Computed values

[PBEsol+D3(BJ)] BaCa3O4 (P63/mmc, hexagonal): theoretical bandgap energy = 1.9 eV
[hybrid DFT (HSE06)] KTlAgTaSe4 (I222, orthorhombic): theoretical smallest valence-to-conduction band gap at the same k-point = 2.726 eV, orientationally averaged effective hole mass (harmonic average) = 0.923 m₀
[DFT (r2SCAN)] Sr2EuCaMg2 (I4/mmm, tetragonal) (remark: not the ground state): net spin moment = 1.3 Bohr magnetons per atom
[DFT (r2SCAN)] IrZn2Ge (P63/mmc): heat of formation = -0.3 eV per atom
[PET-OMat-S (machine-learned potential)] Mn3Co4Ge (I4/mmm, tetragonal): Voigt–Reuss–Hill shear modulus = 96.89 GPa, VRH Young's modulus = 252.6 GPa, C11 = 366.4 GPa, C12 = 103.1 GPa, C13 = 173.3 GPa, C33 = 298.5 GPa
[r2SCAN+D3(BJ)] BaCaZnTe3 (Cmcm): theoretical bandgap energy = 1.7 eV
[MACE-MPA-0 (machine-learned potential)] lutetium arsenate (LuAsO4) (P4/nbm, tetragonal): V/N = 11 A^3/atom [expt.: LuAsO4 (I41/amd): volume 12.53 Å³/atom (diffraction)]
[MACE-MPA-0 (machine-learned potential)] Ru3Ga (I4/mmm, tetragonal) (remark: without LO-TO splitting): maximum zone-center phonon frequency (no LO-TO splitting) = 155 cm^-1
[DFT (r2SCAN)] Al2PBi (I-42d, tetragonal): C33 = 97.55 GPa, C44 = 49.60 GPa, VRH Poisson's ratio = 0.256, vL (polycrystal) = 4.904 km s⁻¹, transverse acoustic velocity vT in polycrystalline form = 2.808 km s⁻¹, Debye characteristic temperature from elastic data = 315.6 K
[DFT (r2SCAN)] CdLaLuSiO6 (R3, rhombohedral), in the unit cell of MgLaLuSiO6: average nearest-neighbor distance = 1.879 Å, average nearest-neighbor distance at the 6-coordinate Cd site = 2.154 Å
[DFT (LDA)] SrLi2Te2 (I4/mmm, tetragonal): V/N = 25 A^3/atom
[hybrid DFT (HSE06)] Cd2Mg2STeSe2 (Amm2): theoretical bandgap energy = 2.0 eV
[PET-OMat-S (machine-learned potential)] TiCoAg (I4mm, tetragonal): incompressibility = 127 GPa
[DFT (r2SCAN)] zirconium trialuminide (Al3Zr) (P4/mmm, tetragonal) (remark: doubtful): mean Fermi speed = 4.451 10⁵ m/s, ħω_p,c = 5.872 eV
[DFT (PBEsol)] Ca6ZrSe8 (Fm-3m, cubic), (001) plane strained biaxially by -2.25%: theoretical bandgap energy = 1.4 eV
[optPBE-vdW] Zr2NiAl8 (P4/mmm, tetragonal): V/N = 17 A^3/atom
[DFT (PBEsol)] zinc-blende aluminum phosphide: largest normal-mode wavenumber at the simulation cell's Brillouin-zone center = 434.1 cm^-1
[DFT (r2SCAN)] K2Ag2SeTe (P-6m2, hexagonal): heat of formation = -0.8 eV per atom
[DFT (r2SCAN)] ScNi5 (Cmmm): net spin moment = 0.3 Bohr magnetons per atom
[DFT (r2SCAN)] In3Ga2P2Sb3 (R3m, rhombohedral), in the unit cell of In3Al2P2Sb3 (remark: doubtful: differences from other cells or methods may come from unequal k-meshes, smearings or other settings): wavenumber of the lowest-lying optical phonon at the Brillouin zone centre (negative if imaginary) = 27.58 cm^-1
[DFT (PBEsol)] Mg4BeSe2Te3 (Imm2): me* = 0.20 m₀
[SevenNet-l3i5 (machine-learned potential)] La5Cu (P4/mmm, tetragonal): V/N = 33 A^3/atom
[DFT (PBEsol)] BiNbO4 (Pbcn): static dielectric constant = 73 [expt.: BiNbO4 (phase not stated): static permittivity 43 (ceramic, at microwave frequency, Nb may be partly substituted by V)]
[hybrid DFT (HSE06)] CdZn3SeTe2S (Pm, monoclinic): largest normal-mode wavenumber at the simulation cell's Brillouin-zone center = 269.0 cm^-1, mixing enthalpy with respect to Amm2 CdZn3SeTe3 and Amm2 CdZn3SeS3 = 24.65 meV per atom
[DFT (PBEsol)] molybdenum dinitride (MoN2) (P-6m2, hexagonal), (0001) plane strained biaxially by -1%: wavenumber of the lowest-lying optical phonon at the Brillouin zone centre (negative if imaginary) = 583.6 cm^-1, isotropic average of the lattice thermal conductivity tensor at room temperature = 172.8 W/m-K, in-plane (⊥ c) lattice thermal conductivity at room temperature = 160.1 W/m-K, c-axis lattice thermal conductivity at room temperature = 198.1 W/m-K, isotopically pure lattice thermal conductivity κ_pure at room temperature, averaged over x, y and z = 240.1 W/m-K
[PET-OMat-S (machine-learned potential)] cristobalite-type PNO (I212121, orthorhombic): V/N = 13 A^3/atom
[MACE-MPA-0 (machine-learned potential)] NbV3Au4Al4 (C2/m, monoclinic) (remark: not the ground state): Voigt–Reuss–Hill shear modulus = 46.27 GPa, VRH Young's modulus = 124.4 GPa, largest normal-mode wavenumber at the simulation cell's Brillouin-zone center = 273.8 cm^-1, mixing enthalpy with respect to P63/mmc NbAuAl and P63/mmc VAuAl = 3.451 meV per atom, VRH Poisson's ratio = 0.344, vL (polycrystal) = 4.394 km s⁻¹
[DFT (r2SCAN)] AgGe2SiP4 (Fmm2, orthorhombic): V/N = 20 A^3/atom
[WC] PtV2Si2 (P4/mbm): DOS near EF (about ±0.2 eV) = 0.823 states/eV per atom
[rVV10] SnSTe (C2/m, monoclinic), under biaxial strain of +1.6% in the (100) plane, other dimensions fixed (remark: without LO-TO splitting): maximum zone-center phonon frequency (no LO-TO splitting) = 245 cm^-1
[WC] SnPb2SSe2 (P-3m1, trigonal): theoretical bandgap energy = 0.0 eV
[hybrid DFT (HSE06)] HgSnSe2 (P4/mmm, tetragonal) (remark: without LO-TO splitting): maximum zone-center phonon frequency (no LO-TO splitting) = 125 cm^-1